Calculated properties

Sr<sub>3</sub>C (Cmme) by optB88-vdW -> atomic volume 36.8 A^3/atom
MgLi<sub>3</sub>O (Pm-3m) by HSE06 hybrid DFT -> atomic volume 13.8 A^3/atom
InGa2Al3N6 (P3m1), -0.75% biaxial strain in the (0001) plane by SevenNet-0 (machine-learned potential) -> atomic volume 11.7 A^3/atom
TaTi3P4 (C2), at 8 GPa by PET-OMat-S (machine-learned potential) -> atomic volume 14.8 A^3/atom
tungsten digermanide (P6<sub>2</sub>22) by BEEF-vdW -> atomic volume 15.5 A^3/atom
Hg<sub>3</sub>CdSTe<sub>3</sub> (Amm2), -1% biaxial strain in the (001) plane by Stillinger-Weber (force field) -> atomic volume 31.1 A^3/atom
Sn<sub>2</sub>Cd<sub>2</sub>AsSb<sub>3</sub> (C2) by DFT (PBEsol) -> atomic volume 32.6 A^3/atom
CdI2-type titanium ditelluride, +1% uniaxial strain along [11-20] by r²SCAN+D3(BJ) -> atomic volume 27.1 A^3/atom [expt.: unstrained TiTe2 (P-3m1): volume 26.76 Å³/atom (diffraction)]
indium antimonide (Cmcm), -1% biaxial strain in the (100) plane by DFT (PBEsol) -> atomic volume 26.5 A^3/atom [expt.: unstrained InSb (F-43m): volume 33.85 Å³/atom (diffraction)]
Cu<sub>2</sub>Nb<sub>5</sub> (I4/mmm) by PET-OMat-S (machine-learned potential) -> atomic volume 16.7 A^3/atom
cubic CsSnCl3 (Pm-3m) by MACE-MPA-0 (machine-learned potential) -> atomic volume 35.6 A^3/atom [expt.: volume 33.35 Å³/atom (diffraction)]
C<sub>2</sub>H<sub>6</sub>Cl<sub>5</sub>TaTe (Cmc2<sub>1</sub>), at 1 GPa by r²SCAN+D3(BJ) -> atomic volume 16.3 A^3/atom [expt.: C2H6Cl5TaTe (Cmc21) at ambient pressure: volume 17.25 Å³/atom (100 K, diffraction)]
Al<sub>3</sub>GaBAs<sub>5</sub> (R3m), R3m order with 21% unlike pairs by PET-MAD-S 1.6+D3(BJ) (machine-learned potential) -> atomic volume 20.7 A^3/atom
Cs2PdF3I (Amm2) by DFT (PBEsol) -> atomic volume 25.7 A^3/atom
Be<sub>2</sub>Sn<sub>2</sub>PbTe<sub>5</sub> (I4mm) by PET-OMat-S (machine-learned potential) -> atomic volume 29.0 A^3/atom
TiAlNaSe<sub>4</sub> (I-4) by r2SCAN meta-GGA -> atomic volume 29.1 A^3/atom